First-principles data

We ran vdW-DF2 on K₅NaSe₃ (P6̄2m, No. 189) and found that its formation energy from the elements is -1.17 eV/atom. When O₁₂Sn₃Sr₄Zr (Pmmm, No. 47) (external pressure of 2 GPa) is calculated with r²SCAN (remark: doubtful), the harmonic mean of the directional hole effective masses is 1.123 mₑ. When Ge₂NbO₈Y (I4̄, No. 82) (uniaxial [100] strain of -1%) is calculated with SevenNet-l3i5 (machine-learned potential), the elastic strain energy is 0.773 meV per atom and the uniaxial stress (tension positive) is -2.233 GPa. When MoNbS₄ (P2/m, No. 10) is calculated with DFT-LDA, the volume is 17.6 Å³ per atom. We ran rev-vdW-DF2 on boron nitride (BN) (P6̄m2, No. 187) and found that its C33 is 36.11 GPa, its C44 is 6.21 GPa and its polycrystalline Poisson's ratio ν (Hill average) is 0.220. Measurements on BN (cubic, F-43m) find a Poisson's ratio of 0.12. We ran SCAN on HfW2N3 (P-3m1) and found that its DOS within ~0.2 eV of EF is 0.395 states/eV per atom. When InTaO4 (Cmmm) (+1% biaxial strain in the (100) plane) is calculated with GGA-PBE (remark: without LO-TO splitting), the highest-frequency Γ mode without LO–TO splitting is 763 cm⁻¹. Experimentally, unstrained InTaO4 (P2/c) has a highest zone-centre phonon of 829 cm⁻¹ (powder, Raman scattering). When AlCrMn₂N (P4/mmm, No. 123) is calculated with GGA-PBE, the magnetic moment per atom is 0.53 μB/atom.